* CrPS$_{4}$ (chromium phosphorus tetrasulfide) (C2/m), 2D sheet, 2 layers: DFT-LDA conduction band minimum below the vacuum level 5.4 eV
* c-sodium tetrathioantimonate, (001)-oriented surface, 7.1 Å film: DFT (PBEsol) conduction band minimum below the vacuum level 4.2 eV
* Al2PAs (R3m), (11-20) surface, 4.0 Å film: PBE+D3(BJ) conduction band minimum below the vacuum level 3.7 eV
* Sn2GeSi (R3m), (11-20) surface, 4.2 Å film, hydrogen-capped: r2SCAN meta-GGA conduction band minimum below the vacuum level 3.2 eV
* In$_{2}$PSb (R3m), (11$\bar{2}$0)-oriented surface, 8.9 Å film: DFT (PBE) conduction band minimum below the vacuum level 4.0 eV
* Zn2SeTe (P3m1), (11-20) surface, 6.3 Å film: DFT (PBE) conduction band minimum below the vacuum level 3.6 eV
* ScInN$_{2}$ (R$\bar{3}$m), (11$\bar{2}$0)-oriented surface, 14.8 Å film: HSE06 hybrid DFT conduction band minimum below the vacuum level 3.2 eV
* WS2, neutral W vacancy in a sheet, under +1.2% of biaxial strain in its plane, 36-atom cell: DFT (PBEsol) conduction band minimum below the vacuum level 5.4 eV
* Ga$_{2}$TeSe (R3m), 2D sheet, 1 layer: DFT-LDA (remark: doubtful) conduction band minimum below the vacuum level 4.0 eV
* In$_{2}$ClBr (Amm2), 2D sheet, 2 layers: rev-vdW-DF2 (remark: doubtful) conduction band minimum below the vacuum level 3.2 eV
* WSSe (Cm), 2D sheet, 2 layers: PBE+D3(BJ) (remark: doubtful) conduction band minimum below the vacuum level 3.8 eV
* cubic dimagnesium stannide, (111)-oriented surface, 7.9 Å film: DFT (PBE) conduction band minimum below the vacuum level 3.1 eV
* orthorhombic vanadia (Pmmn), 2D sheet, 1 layer: PBE+D3(BJ) conduction band minimum below the vacuum level 6.7 eV [experiment: V2O5 (Pmmn): electron affinity = 6.46 eV]
* AlAs, (110) film, about 8 Å thick: HSE06 hybrid DFT conduction band minimum below the vacuum level 4.0 eV
* Sc$_{2}$SeTe$_{2}$ (P$\bar{6}$m2), (11$\bar{2}$0)-oriented surface, 4.4 Å film: DFT (PBEsol) conduction band minimum below the vacuum level 4.6 eV
* HfSeS (P3m1), 2D sheet, 2 layers: DFT-LDA conduction band minimum below the vacuum level 5.3 eV
* Sn$_{3}$SSe$_{2}$ (P$\bar{3}$m1), (10$\bar{1}$0)-oriented surface, 10.8 Å film: LAK conduction band minimum below the vacuum level 3.9 eV
* CsAuO (Cmcm), (100)-oriented surface, 11.6 Å film: r2SCAN meta-GGA conduction band minimum below the vacuum level 1.3 eV
* 4H-germanium, (0001)-oriented surface, 20.0 Å film, hydrogen-capped: r2SCAN meta-GGA conduction band minimum below the vacuum level 4.1 eV
* LaSO (Cmce), (110) surface, 13.4 Å film: PBEsol+D3(BJ) conduction band minimum below the vacuum level 1.9 eV
* GeTiO4 (Cmmm), (100) surface, 6.5 Å film: DFT (PBE) conduction band minimum below the vacuum level 5.3 eV
* α-GeSe (Pnma), sheet, 2 layers: DFT-LDA conduction band minimum below the vacuum level 3.8 eV [experiment: GeSe (Pnma): electron affinity = 4.27 eV (ionisation energy less the band gap)]
* zinc-blende indium(III) antimonide (F$\bar{4}$3m), (110)-oriented surface, 4.7 Å film: r2SCAN meta-GGA conduction band minimum below the vacuum level 3.8 eV [experiment: electron affinity = 4.59 eV (single crystal, (110) face, photoelectric threshold minus gap)]
* GeSi2N4 (P21/m), (010) surface, 5.9 Å film: PBE+D3(BJ) conduction band minimum below the vacuum level 4.4 eV